compound	space group	system	theory	remark	result	expt.
LiO2	Pnnm	-	DFT (r2SCAN)	-	length of lattice vector a 4.073 Å; lattice parameter b 4.833 Å; length of lattice vector c 2.572 Å; ρ 2.554 g/cm^3; mean nearest-neighbour (NN) spacing 1.558 Å; closest interatomic contact involving lithium 2.034 Å	a = 3.992, b = 4.877, c = 2.961 Å (diffraction, on the paper's own axes)
Mn₅Ru	Amm2	-	DFT (r2SCAN)	doubtful: a missing or small moment may come from starting with too little spin, or none	formation energy per atom 0.44 eV/atom	-
W₂Ru₅Ni	Amm2	-	MACE-MPA-0 (machine-learned potential)	without LO-TO splitting	ω_max(Γ) 207 cm-1	-
AlGa₃O₆	R3	ε_biax = +2% in the (0001) plane	DFT-PBEsol	-	volume 9.7 A^3/atom	-
CrMn2Cl6	C2/m	-	r2SCAN+rVV10	-	formation energy per atom -1.57 eV/atom	-
IrCoPb₂	P4/mmm	-	DFT-PBEsol	-	calculated band-gap energy 0.00 eV	-
Hf6Co4Cu5Au	Amm2	-	optB88-vdW	-	N(E) within ~0.4 eV of EF 0.718 states/eV per atom	-
alpha-Sr2CrO4	I4/mmm	spins up-up-down	hybrid DFT (HSE06)	doubtful: it includes the strain energy of another functional's geometry	relative energy (ferromagnetic start = 0) -20.40 meV per Cr atom	-
hexagonal diamond silicon	-	+1.5% [0001]/[1-100] shear strain	MS0	-	calculated band-gap energy 1.06 eV	unstrained Si (4-layer polytype, P63/mmc): band gap = 1.2 eV (optical transmission)
Ni6Al5Pb	Cmmm	-	MS-B86bl	-	N(E) within ~0.4 eV of EF 0.405 states/eV per atom	-
CaGa₂Se₂Te₂	Cccm	-	DFT (r2SCAN)	-	lowest ω_opt(Γ) (< 0 if imaginary) 35.26 cm-1; average high-frequency dielectric constant 7.369; n∞ (orientational average) 2.715	-
Ga₂SeS	R3m	-	r2SCAN+D3(BJ)	without LO-TO splitting	ω_max(Γ) 343 cm-1	GaSe0.5S0.5 (alloy, layered hexagonal, P63/mmc): highest zone-centre phonon = 340 cm⁻¹ (Raman spectroscopy)